First-principles data

A neutral Ti vacancy defect (Vac_Ti) in Hf₂TiS₂Se₄ in P3̄m1 (36-atom cell) was studied in HSE06+D3(BJ), where its mean density of states in a window of roughly ±0.4 eV centred on EF equals 0.241 states/eV per atom.
U₂ReAl₃ in P6₃/mmc was studied in PBEsol+SOC, where its mean density of states in a window of roughly ±0.4 eV centred on EF equals 1.733 states/eV per atom, its maximum local spin moment equals 1.439 Bohr magnetons and its maximum magnitude of the site-projected orbital moment equals 0.930 Bohr magnetons.
UIr₂Si₂ in I4/mmm was studied in DFT (PBEsol), where its mean density of states in a window of roughly ±0.4 eV centred on EF equals 1.367 states/eV per atom and its maximum local spin moment equals 1.615 Bohr magnetons. Experimentally, UIr2Si2 (P4/nmm) has an ordered moment of 0.1 μB (for U, neutron diffraction).
Y5Ir2Sb in I4/mcm was studied in v2-sregTM, where its mean density of states in a window of roughly ±0.4 eV centred on EF equals 0.873 states/eV per atom.
Ag₂SnBiTe₄ in P2/m was studied in SG4, where its mean density of states in a window of roughly ±0.4 eV centred on EF equals 0.340 states/eV per atom.
PdAu₄InSn₂ in Pm was studied in r2SCAN meta-GGA, where its mean density of states in a window of roughly ±0.4 eV centred on EF equals 0.311 states/eV per atom.
Substitutional Sc on the Ta site (Sc_Ta) in TiTaMoRu in F4̄3m (1 in 8) was studied in r2SCAN meta-GGA, where its mean density of states in a window of roughly ±0.4 eV centred on EF equals 0.737 states/eV per atom.
Substitutional Sc on the Ta site (Sc_Ta) in Cu3Au-type TaIr₃ (1 in 8) was studied in MS-B86bl, where its mean density of states in a window of roughly ±0.4 eV centred on EF equals 0.454 states/eV per atom.